Calculated properties

[DFT (PBEsol)] B2 ZnY (space group Pm3̄m): computed E_g = 0.0 eV [expt.: band gap 0 eV (a metal, no gap)]
[DFT (PBE)] AgBeSb (space group P6₃mc): density of states within about 0.2 eV of the Fermi energy = 0.102 states/eV per atom
[DFT (PBEsol)] AuIn₄ (space group I4/mmm), keeping the CuIn₄ lattice: computed E_g = 0.0 eV
[DFT (PBEsol)] GaAl3N4 (space group C2/m), +1% biaxial strain in the (001) plane: computed E_g (direct) = 2.579 eV [expt.: Al0.75Ga0.25N (alloy, wurtzite, P63mc): band gap 5.25 eV (film, 300 K, deep-UV photoluminescence)]
[DFT (PBEsol)] CuScCr₂Se₆ (space group R3): ΔH_f = -0.7 eV atom⁻¹
[r2SCAN meta-GGA] Ti₃VSi₂Ge₂ (space group Pmmm): unit cell dimension a = 3.583 Å, cell parameter along the b axis = 4.441 Å, length of lattice vector c = 7.460 Å, calculated density = 5.539 g/cc, average nearest-neighbour interatomic distance = 2.576 Å
[RPBE] MnRhNiPb (space group F4̄3m): density of states within about 0.2 eV of the Fermi energy = 0.863 states/eV per atom, average Fermi velocity = 3.693 10⁵ m/s, DOS spin polarization near E_F = -35.78 %, maximum site-projected spin moment = 4.043 Bohr magnetons
[DFT (PBEsol)] HfTaNbC₃ (space group P3m1): ΔH_f = -0.8 eV atom⁻¹